Simulation summary

Al3P2As [P3m1], (11-20) surface, 3.9 Å film | HSE | calculated smallest direct gap 3.047 eV
rhombohedral InTe [R3m] | HSE06@PBE | calculated smallest direct gap 0.664 eV [expt.: InTe (tetragonal TlSe-type, I4/mcm): band gap 0.4 eV (77 K, scanning tunnelling spectroscopy)]
monoclinic Hf3S4Se2 [C2/m], freestanding sheet, 2 layers | rev-vdW-DF2 | calculated smallest direct gap 0.976 eV
rhombohedral PbSnI6 [R3], freestanding sheet, 1 layer | PBE+D3 | calculated smallest direct gap 0.720 eV
tetragonal SiTe2(1 1 0) surface [I-42d], 20.0 Å film | GGA-PBEsol | calculated smallest direct gap 0.970 eV
Al3PAs2 [Imm2], (010) surface, 6.0 Å film | PW91 | calculated smallest direct gap 0.556 eV
hexagonal BN [P-6m2], freestanding sheet, 2 layers | LDA | calculated smallest direct gap 4.406 eV [expt.: BN (hexagonal (layered), P63/mmc): smallest direct gap 6.42 eV (film, 300 K, photocurrent excitation spectroscopy)]
monoclinic SrSnO2(0 1 0) surface [P21/m], 4.4 Å film | HSE06@PBE | calculated smallest direct gap 3.048 eV
monoclinic InSe, freestanding sheet, 1 layer | HSE06@PBE | calculated smallest direct gap 2.645 eV [expt.: bulk InSe (rhombohedral, R3m): smallest direct gap 1.35 eV]
monoclinic ordered BiSbS0.5Te2.5 [Pm], freestanding sheet, 3 layers | r2SCAN+D3(BJ) | calculated smallest direct gap 0.469 eV
GeSiN2O [Cc], (010) surface, 11.2 Å film | HSE06@PBE | calculated smallest direct gap 3.903 eV
wurtzite GaN [P63mc] | LDA | calculated smallest direct gap 1.898 eV [expt.: band gap 3.42 eV (wurtzite, 300 K)]